{"compound": "Janus SnSSe", "system": "biaxial ε∥ = +1%, (0001) plane", "method": "PBE+D3(BJ)", "volume [Å^3/atom]": 24}
{"compound": "Pt₂Cu₃", "space_group": "P-3m1, #164", "method": "EAM (force field)", "remark": "without LO-TO splitting", "top zone-centre optical mode [cm⁻¹]": 255}
{"compound": "ordered Sc₀.₅In₀.₅N", "space_group": "P-4m2, #115", "method": "PBEsol on HSE06 bands + SOC", "basal-plane hole mobility at 300 K [cm2/V·s]": 40.63, "mobility of holes in the c direction at 300 K [cm2/V·s]": 50.05, "mean μp within the strained plane at T = 300 K [cm2/V·s]": 40.63, "hole mobility perpendicular to the strained plane at 300 K [cm2/V·s]": 50.05}
{"compound": "cubic zinc telluride", "system": "[111] axis strained by +3%, remaining dimensions unchanged", "method": "DFT-HSE06", "calculated Eg (direct) [eV]": 2.046, "experimental value": "unstrained ZnTe (F-43m): band gap = 2.26 eV"}
{"compound": "cubic tantalum(IV) carbide", "method": "DFT-PBE", "formation energy [eV atom⁻¹]": -0.7, "experimental value": "formation enthalpy = -143.6 kJ/mol (298 K)"}
{"compound": "ordered Hf₀.₅Ti₀.₅N", "space_group": "P-6m2, #187", "method": "DFT-PBEsol", "volume [Å^3/atom]": 10}
{"compound": "blue gold (AuIn₂)", "system": "biaxial ε∥ = -0.8%, (001) plane", "method": "DFT-PBEsol", "volumetric mass density [g/cm3]": 10.15, "average nearest-neighbor distance ⟨dNN⟩ [Å]": 2.830, "min. Au–1NN distance [Å]": 2.830, "maximum distance from Au to its first-shell neighbors [Å]": 2.830, "out-of-plane strain ε⊥ for the (001) orientation [%]": 1.186, "experimental value": "unstrained AuIn2 (Fm-3m): density = 10.3 g/cm³"}
{"compound": "Mg₃SbAs", "space_group": "C2/m, #12", "method": "HSE06@PBE", "calculated electronic band gap [eV]": 0.9}
{"compound": "InAuCuSb", "space_group": "P3m1, #156", "method": "DFT-PBEsol", "remark": "without LO-TO splitting", "top zone-centre optical mode [cm⁻¹]": 208}
{"compound": "TiVGe2", "space_group": "P4/mmm", "method": "DFT-PBEsol", "elastic stiffness constant C44 [GPa]": 5.82, "direction-averaged Drude plasma frequency [eV]": 3.152, "ωp (basal plane) [eV]": 2.990, "intraband plasma energy for polarisation parallel to the c axis [eV]": 3.453, "orientationally averaged ρλ figure of merit [10⁻¹⁶ Ω m²]": 13.23, "ρλ perpendicular to the c-axis [10⁻¹⁶ Ω m²]": 14.05}
{"compound": "AlBNAs", "space_group": "R3m, #160", "method": "PET-OMat-S (machine-learned potential)", "remark": "without LO-TO splitting", "top zone-centre optical mode [cm⁻¹]": 834}
{"compound": "cubic barium dichloride", "system": "at p = 6 GPa", "method": "DFT (LDA)", "directionally averaged hole effective mass (harmonic mean) [m0]": 0.924}
{"compound": "3C-SiC", "space_group": "F-43m", "system": "-1% uniaxial strain along [001]", "method": "TPSS", "remark": "doubtful: the result may have an error that comes from the set-up or the analysis", "electron effective mass m* [m0]": 0.29, "experimental value": "unstrained SiC (zincblende, F-43m): electron mass = 0.31 m_e"}
{"compound": "LiGa₃", "space_group": "Pm-3m, #221", "system": "same cell size and shape as ScGa₃", "method": "DFT-PBEsol", "average nearest-neighbor distance ⟨dNN⟩ [Å]": 2.867, "average distance from the Li site to its 12 nearest neighbors [Å]": 2.867}
{"compound": "TaVC₂", "space_group": "R3m, #160", "method": "DFT-r2SCAN", "wavenumber of the lowest-lying optical phonon at the Brillouin zone centre (negative if imaginary) [cm⁻¹]": 128.5, "phonon resistivity ρph perpendicular to c at T = 300 K [μΩ·cm]": 24.95, "ρc (phonon-limited, 300 K) [μΩ·cm]": 32.65, "electron-phonon coupling parameter": 0.518, "electron mean free path at 300 K [nm]": 4.820}
{"compound": "hcp lanthanum metal", "system": "under biaxial strain of -2.25% in the (10-10) plane, other dimensions fixed", "method": "DFT-PBEsol", "calculated electronic band gap [eV]": 0.0, "experimental value": "unstrained La (Fm-3m): band gap = 0 eV (a metal, no gap)"}
{"compound": "hcp elemental cadmium", "space_group": "P6₃/mmc, #194", "method": "DFT-PBEsol", "resistivity ρ at 300 K [μΩ·cm]": 8, "experimental value": "resistivity = 7.7 μΩ cm (hcp, 293 K)"}
{"compound": "BSb", "space_group": "F-43m", "method": "PBEsol+D3(BJ)", "electron effective mass m* [m0]": 0.34}
{"compound": "NaInSe₂", "space_group": "R-3m, #166", "system": "under biaxial strain of +3.6% in the (0001) plane, other dimensions fixed", "method": "PBE+rVV10L", "strain energy [meV/atom]": 20.03, "mean in-plane stress σ∥ (positive = tensile) [GPa]": 3.415}
{"compound": "B32 LiGa", "method": "DFT-PBEsol", "remark": "doubtful", "density of electronic states g(E) within roughly 0.2 eV on either side of the Fermi level [states/eV per atom]": 0.128, "direction-averaged Drude plasma frequency [eV]": 2.909}
{"compound": "ScGaN2", "space_group": "R3m", "method": "DFT-PBEsol", "electron effective mass m* [m0]": 0.22}
{"compound": "Ga₃NP₂", "space_group": "Imm2, #44", "method": "PET-OMat-S (machine-learned potential)", "average lattice thermal conductivity at 300 K [W/(m K)]": 37.37, "orientation-averaged phonon thermal conductivity at 300 K for isotopically pure material [W/(m K)]": 38.73}
{"compound": "HgF2", "space_group": "Fm-3m", "system": "-1.6% uniaxial strain along [111]", "method": "DFT-PBEsol", "strain energy [meV/atom]": 0.450, "tension-positive uniaxial stress [GPa]": -0.464}
{"compound": "cubic indium monophosphide", "space_group": "F-43m, #216", "system": "uniaxial strain ∥ [001]: -0.75%", "method": "DFT-PBEsol", "volume [Å^3/atom]": 25, "experimental value": "unstrained InP (F-43m): volume = 25.27 Å³/atom (diffraction)"}
{"compound": "TiGe₃", "space_group": "I4/mmm, #139", "method": "DFT-r2SCAN", "density of electronic states g(E) within roughly 0.2 eV on either side of the Fermi level [states/eV per atom]": 0.567, "average Fermi velocity [10⁵ m/s]": 5.410}
{"compound": "sodium indate", "space_group": "R-3m, #166", "method": "PBE0@PBE", "calculated electronic band gap [eV]": 4.2, "experimental value": "band gap = 3.9 eV (rhombohedral delafossite, powder, diffuse reflectance spectroscopy)"}
{"compound": "cubic gallium monophosphide", "system": "at p = 2 GPa", "method": "DFT-PBEsol", "unit-cell edge length a [Å]": 5.395, "volumetric mass density [g/cm3]": 4.259, "average nearest-neighbor distance ⟨dNN⟩ [Å]": 2.336, "min. P–1NN distance [Å]": 2.336, "maximum distance from P to its first-shell neighbors [Å]": 2.336, "volume change [%]": -2.196, "experimental value": "GaP (F-43m) at ambient pressure: a = 5.45 Å (300 K); GaP (zincblende, F-43m) at ambient pressure: density = 4.129 g/cm³"}
{"compound": "alpha-quartz SiO2", "space_group": "P3121", "system": "+2.4% biaxial strain in the (0001) plane", "method": "BKS (force field)", "strain energy [meV/atom]": 4.139, "mean in-plane stress σ∥ (positive = tensile) [GPa]": 2.093}
{"compound": "TiTaC", "space_group": "R3m, #160", "method": "r²SCAN+SOC", "remark": "doubtful: it includes the strain energy of another functional's geometry", "formation energy [eV atom⁻¹]": -0.7}
{"compound": "rock salt indium mononitride", "method": "DFT-r2SCAN", "formation energy [eV atom⁻¹]": 0.1, "experimental value": "InN (P63mc): formation enthalpy = -4.2 kcal/mol (298 K)"}
{"compound": "wurtzite zinc monoxide", "method": "WC", "calculated electronic band gap [eV]": 0.9, "experimental value": "band gap = 3.3 eV (hexagonal)"}
{"compound": "B2 RuAl", "space_group": "Pm-3m", "system": "+4.5% shear strain between [110] and [001]", "method": "DFT-PBEsol", "remark": "without LO-TO splitting", "top zone-centre optical mode [cm⁻¹]": 354}